Calculations on Sc$_4$Se$_3$STe$_2$ (C2, #5) (ε$_{biax}$ = +2% in the (010) plane) with PET-MAD-S 1.6+D3(BJ) (machine-learned potential) yield a strain energy per atom of 7.933 meV atom⁻¹ and a direction-averaged in-plane stress σ$_{ip}$ (positive for tension) of 2.392 GPa. Calculations on MoW$_4$Nb (C2/m, #12) (uniaxially strained by +3% along [010]) with TPSS yield an average DOS within approximately ±0.2 eV of the Fermi level of 0.396 states/eV per atom. Calculations on K2PtCl4 (potassium platinum chloride) (P4/mmm) with PET-OMAD-S (machine-learned potential) yield an atomic volume of 28.5 A^3/atom. Experiment gives K2PtCl4 (P4/mmm) a volume of 29.23 Å³/atom (diffraction). With GGA-PBEsol, we obtain for InZrAg (P63/mmc) (on the lattice of MgZrAg) a bulk resistivity at room temperature of 31.8 uOhm cm. With GGA-PBEsol, we obtain for Sc$_2$Te (P6$_3$mc, #186) an atomic volume of 25.3 A^3/atom. With SG4, we obtain for Sn$_5$Ge$_4$Si (Imm2, #44) (under 6 GPa pressure) an atomic volume of 25.5 A^3/atom. With r²SCAN, we obtain for ZnSn$_2$PbS$_4$ (Cm, #8) an a of 15.51 Å, a lattice parameter b of 3.971 Å, a length of lattice vector c of 6.898 Å, a calculated density of 5.161 g/cm3, an average nearest-neighbor distance of 2.483 Å and a β angle of the conventional unit cell of 104.7 °. Calculations on InBa$_2$Si$_3$ (Cm, #8) with HSEsol yield an average DOS within approximately ±0.2 eV of the Fermi level of 0.265 states/eV per atom. Calculations on Al$_4$In$_2$P$_3$Sb$_3$ (P3m1, #156) ((11$\bar{2}$0) plane strained biaxially by -3%, remaining dimensions unchanged) with GGA-PBEsol (remark: without LO-TO splitting) yield a highest Γ-point phonon frequency of 457 cm⁻¹. Calculations on AgAu (I4$_1$/amd, #141) with LDA yield a calculated band gap of 0.00 eV. With r²SCAN, we obtain for Mo$_2$Nb (Cmcm, #63) (under 4 GPa pressure) a wavenumber of the lowest-lying optical phonon at the Brillouin zone centre (negative if imaginary) of 144.1 cm⁻¹. Calculations on ScLiTe$_2$ (P$\bar{3}$m1, #164) with r²SCAN yield an atomic volume of 26.0 A^3/atom. Calculations on InSiCN (P3m1, #156) with r²SCAN yield a wavenumber of the lowest-lying optical phonon at the Brillouin zone centre (negative if imaginary) of 164.2 cm⁻¹, a mean κ$_{lat}$ (T = 300 K) of 118.6 W/m·K, an in-plane (⊥ c) lattice thermal conductivity at 300 K of 131.0 W/m·K and an isotopically pure lattice thermal conductivity κ$_{pure}$ at 300 K, averaged over x, y and z of 122.5 W/m·K. With r2SCAN+rVV10, we obtain for MgScAgNi (F-43m) (on the lattice of MgScPdNi) a calculated band gap of 0.00 eV. With r²SCAN, we obtain for KLi2SbS4 (I-42m) a static k value of 7.3. Calculations on D022 tantalum trialuminide (I4/mmm, #139) (ε$_{biax}$ = -1% in the (001) plane) with BEEF-vdW (remark: without LO-TO splitting) yield a highest Γ-point phonon frequency of 367 cm⁻¹. With rMS-RPBEl, we obtain for ZrCaP$_2$O$_8$ (C2/m, #12) (remark: doubtful) an orientationally averaged effective hole mass (harmonic average) of 5.264 m0. With rVV10, we obtain for LuSc3C2F4 (Cm) a bulk modulus B of 60 GPa. With DD-PBE0, we obtain for TlRb$_2$NaCl$_6$ (R$\bar{3}$, #148) a calculated E$_g$^dir of 4.864 eV. Calculations on MgCuAl (Imma) with r²SCAN (remark: without LO-TO splitting) yield a highest Γ-point phonon frequency of 445 cm⁻¹. With HSE, we obtain for GaNi$_4$Nb (P$\bar{1}$, #2) (remark: doubtful: it relaxed to a cell whose proportions differ from the given one's by over 8%) an atomic volume of 12.2 A^3/atom. With LDA, we obtain for ZnMgO$_2$ (R3m, #160) (ε$_{biax}$ = -1% in the (0001) plane) (remark: doubtful) an orientationally averaged effective hole mass (harmonic average) of 0.754 m0. With MN15-L, we obtain for AlNaSbH (P6$_3$mc, #186) an orientationally averaged effective hole mass (harmonic average) of 0.315 m0. With LDA, we obtain for 2H-CuScO$_2$ (under 5 GPa pressure) an atomic volume of 11.8 A^3/atom. As measured, CuScO2 (P63/mmc) at ambient pressure has a volume of 12.79 Å³/atom (250 K, diffraction). Calculations on GaAlPN (I$\bar{4}$m2, #119) with GGA-PBEsol yield an E$_{form}$ of 0.02 eV/atom. With r2SCAN+SOC, we obtain for LiCu3SSe (P3m1) an orientationally averaged effective hole mass (harmonic average) of 0.633 m0. With HSE, we obtain for SnRhMnTi (F$\bar{4}$3m, #216) a m$_e$* of 1.85 m0. Calculations on CuCsC$_2$ (P4$_2$/mmc, #131) (uniaxially strained by +1.5% along [110]) with HSE yield a calculated band gap of 2.86 eV. With HSE, we obtain for AgLuFr$_2$Br$_6$ (Fm$\bar{3}$m, #225) (ε = +1.5% along [110], all other strain components zero) a calculated band gap of 4.22 eV. With SG4, we obtain for La$_2$Cu$_2$GeGa (P$\bar{6}$m2, #187) an E$_{form}$ of -0.55 eV/atom. Calculations on Ge$_3$SeS$_5$ (R3, #146) (keeping the Pt$_3$SeS$_5$ lattice) with rVV10 yield a wavenumber of the lowest-lying optical phonon at the Brillouin zone centre (negative if imaginary) of 87.21 cm⁻¹. Calculations on Ba2MgS2Br2 (I4/mmm) (-2% biaxial strain in the (100) plane) with PET-OMat-S (machine-learned potential) yield a strain energy per atom of 5.563 meV atom⁻¹ and a direction-averaged in-plane stress σ$_{ip}$ (positive for tension) of -1.543 GPa.